formula; symmetry; system; functional; remark; result; measured
Y3FeGe3; C2/m; -; DFT (r2SCAN); -; "mass density 6.08 g/cc; energy relative to the most stable decomposition products 37 meV/atom; energy of cohesion 4.90 eV/atom; density of states at the Fermi level 0.41 per eV per atom"; -
MgHgZn2Se4; I-42m; -; HSE06+D3; -; average volume per atom 24.3 Å³ per atom; -
NaYMgWO₆; P2₁; neutral point defect V_O; DFT (r2SCAN); -; change in net spin moment caused by a single vacancy 0.00 Bohr magnetons; -
Pt₂Ag; P-3m1; -; DFT (r2SCAN); -; magnetic moment per atom 0.00 μB per atom; -
Zr₂TiC₃; P-3m1; -; DFT-PBEsol; -; average volume per atom 11.8 Å³ per atom; -
MgTiN₂; R-3m; -; hybrid DFT (HSE06); -; theoretical E_gap 1.31 eV; -
RbCeTe₂; R-3m; -; DFT (r2SCAN); -; average volume per atom 40.7 Å³ per atom; volume = 39.57 Å³/atom (diffraction)
MgXe₇I₈F₅₆; C2/m; (010) surface plane; r²SCAN+rVV10; -; surface energy γ 0.21 J/m^2; -
Sr2AuGe2; C2/m; interstitial C; DFT (r2SCAN); with the framework broken; interstitial carbon binding energy -1.47 eV; -
LuScO2I2; Pmm2; -; r²SCAN+rVV10; -; magnetic moment per atom 0.00 μB per atom; -
Ag24OS7F8; R3; -; DFT (r2SCAN); -; theoretical E_gap 0.43 eV; -
orthorhombic InS; -; -; DD-RSH-CAM with spin-orbit coupling; -; theoretical E_gap 1.94 eV; band gap = 1.9 eV (orthorhombic)